Calculated properties

Cu film deposited at 0.01 ML/s on the Pd(100) substrate held at 300 K | PBE | step-descent barrier 0.503 eV
WO2 (space group P63/mmc) | r²SCAN | mean atomic volume 12.0 Å³/atom [measured: WO2 (P21/c): volume = 11.09 Å³/atom (diffraction)]
K1 P1 Zn1 (space group P213) | r²SCAN | calculated VBM–CBM gap 1.56 eV
UCu4Au (space group F-43m) | r²SCAN | net magnetic moment μ 0.00 Bohr magnetons per atom
Ba2 O6 Ta1 Y1 (space group I4/m) | PBEsol | crystal density 7.19 g/cc
B1 Li1 O4 Si1 (space group C2221) | r²SCAN | ε_elec from r2SCAN 2.60
K3WP3 (space group Cmc21) | r²SCAN+rVV10 | net magnetic moment μ 0.00 Bohr magnetons per atom
Au1 F1 O1 (space group R-3) | r²SCAN+D4 | heat of formation -0.64 eV atom⁻¹
Cu6ZnAl (space group Fm-3m), (111) surface | RPBE (remark: on the Cu3Zn side of (111), nearest to Cu and Zn) | DFT-RPBE energy of side-by-side H2 dissociation products 0.40 eV
CH2ClI | VASP (vdW-DF2) | E_lat 59.2 kJ/mol
MoSi2-type Hf2Cu (space group I4/mmm), (001) surface | r²SCAN+rVV10 | E_surf 2.14 J/m^2
Bi1 I1 O2 Sr1 (space group Cmcm) | r²SCAN | ε_elec from r2SCAN 4.46
NdNi2Ge2 (space group I4/mmm) | r²SCAN | crystal density 8.11 g/cc | formation energy with respect to competing phases -65 meV/atom | Fermi-level density of states 0.66 per eV per atom
L12 ScIr3 (space group Pm-3m), (110) surface plane | PBE | workfunction 4.44 eV
P-doped CdTe (10^16.65 cm⁻³) grown at 800 °C with an anion share of 0.2 | Our DFT code (r²SCAN) (remark: in holes, at the solubility limit) | log₁₀(doping limit/cm⁻³) 19.59
beta-MgSO4, (021) surface plane | r²SCAN | ionisation energy 7.96 eV
CaBiO2I (space group Cmcm) | r²SCAN | ε_elec from r2SCAN 4.75
Li1 Pt1 (space group Pm-3m), (210) surface plane | r²SCAN+rVV10 | workfunction 3.92 eV
O1 Pb2 Se1 (space group Pnma) | HSE06 | calculated minimum direct band gap 1.56 eV
ordered BiBr1.5Cl1.5 (space group P3), (0001) surface plane | r²SCAN+rVV10 | VBM depth below vacuum (semi-local functional) 7.16 eV | semilocal EA 3.63 eV
La1 Pd1 Sn1 (space group Pnma) | r²SCAN+rVV10 | mean atomic volume 24.2 Å³/atom
Ce1 La1 (space group P4/nmm), (101) surface plane | PBE | E_surf 0.83 J/m^2
Br2 C1 Dy2 (space group R-3m) | optB86b-vdW (remark: 4f moments left out) | net magnetic moment μ 0.00 Bohr magnetons per atom
Ge1 Ni1 Ti1 (space group Pnma), O in an interstitial position | r²SCAN | interstitial oxygen binding energy 1.62 eV | relaxation volume of one O interstitial 9.0 Å³ | change in total cell magnetisation on addition of one oxygen atom 0.00 Bohr magnetons